KNa2Au3As2 in R-3m was studied in N12-SX, where its hole effective mass (harmonic mean over directions) equals 0.190 m₀.
InGa2AlP3Sb in Cm was studied in r2SCAN+D3(BJ), where its hole effective mass (harmonic mean over directions) equals 0.235 m₀.
LaYSb in P4/nmm was studied in PET-MAD-S 1.6 (machine-learned potential), where its atomic volume equals 31 A^3/atom.
Within rVV10, TlNbOBr4 in C2 is found to have an atomic volume of 27 A^3/atom.
Within DFT (PBEsol), MgLa2GeO6 in R-3 (remark: doubtful: the cell is unstable against strain in DFT) is found to have an elastic tensor component C11 of 247.2 GPa, an elastic tensor component C12 of 149.0 GPa, an elastic tensor component C13 of 93.05 GPa, an elastic tensor component C33 of 305.1 GPa and an elastic tensor component C44 of 35.34 GPa.
Cd4Se3Te in P3m1 was studied in PBEsol+D3(BJ) (remark: doubtful: it includes the strain energy of another functional's geometry), where its E_f equals -0.4 eV atom⁻¹.
Within MS2, RbAlSi in P-6m2 is found to have an E_f of -0.1 eV atom⁻¹.
Within hybrid DFT (HSE06), LaNiSiN in P4/nmm (remark: doubtful: it includes the strain energy of another functional's geometry) is found to have an E_f of -1.1 eV atom⁻¹.
Within hybrid DFT (HSE06), PbReF6 in R-3 is found to have a max. atomic spin moment ms of 1.815 μ_B.
Experimentally, SnSe2 (1T layered hexagonal (trigonal), P-3m1) has a band gap of 1.0 eV (optical absorption). 4H-SnSe2 in P63mc was studied in hybrid DFT (HSE06), where its calculated energy gap equals 1.1 eV.
Sr2TlInBr5Cl in P1 was studied in DD-RSH-CAM, where its calculated min. direct gap equals 5.549 eV.
Within PBEsol+DMFT, Co3Ga2Ge in Cmmm (+3.6% shear strain between [100] and [001]) is found to have a largest long-lived d-shell local moment in the paramagnetic state of 0.323 μ_B, a largest instantaneous d-shell magnetic moment of 1.377 μ_B and a quasiparticle mass renormalisation of 1.612.
Within rev-vdW-DF2, PtPd2In in P4/mmm is found to have an elastic tensor component C13 of 153.6 GPa, an elastic tensor component C33 of 212.0 GPa, an elastic tensor component C44 of 81.80 GPa, a VRH Poisson's ratio of 0.359, a polycrystalline P-wave velocity of 4.287 km s⁻¹ and a transverse acoustic velocity vT in polycrystalline form of 2.009 km s⁻¹.
Within AM05, ZrRhAuZn in I-4m2 is found to have a calculated energy gap of 0.0 eV.
Sn3Si5 in P-43m was studied in DFT (r2SCAN), where its calculated min. direct gap equals 0.803 eV.
In5P3AsSb in Cm ((001) in-plane biaxial strain of +2.25%) was studied in GFN1-xTB (tight binding), where its elastic strain energy equals 6.120 meV atom⁻¹ and its mean biaxial stress (tension positive) equals 1.563 GPa.
Within PET-OMAD-S (machine-learned potential), Mo2PtNi in Pmmm is found to have an atomic volume of 14 A^3/atom.
CuHg2ScSe4 in I-4 was studied in SevenNet-l3i5 (machine-learned potential) (remark: without LO-TO splitting), where its highest phonon wavenumber at q = 0 (without LO–TO splitting) equals 233 1/cm.
TaPt in P4/nmm ((100) in-plane biaxial strain of -1.5%) was studied in DFT (PBEsol), where its electronic DOS in a window of about ±0.2 eV centered on the Fermi energy equals 0.476 states/eV per atom, its average Fermi velocity equals 5.484 10⁵ m/s, its elastic strain energy equals 5.476 meV atom⁻¹ and its mean biaxial stress (tension positive) equals -3.490 GPa.
Within optB88-vdW, Ti6HfNb2In3 in Cmmm (remark: doubtful: it includes the strain energy of another functional's geometry) is found to have an alloy formation enthalpy from the P4/mmm parent compounds Ti2NbIn and Ti2HfIn of 8.024 meV atom⁻¹.
CaAuH3 in R3m was studied in r2SCAN+rVV10, where its electron band mass equals 0.31 m₀.
Within DFT (r2SCAN), NaCd2GaSe4 in I-4 is found to have an E_f of -0.9 eV atom⁻¹.
BeCu2SnS4 in I-4 was studied in DFT (r2SCAN), where its atomic volume equals 18 A^3/atom.
Within r2SCAN+rVV10, TaAlCu4 in F-43m (remark: doubtful: it includes the strain energy of another functional's geometry) is found to have an E_f of 0.1 eV atom⁻¹.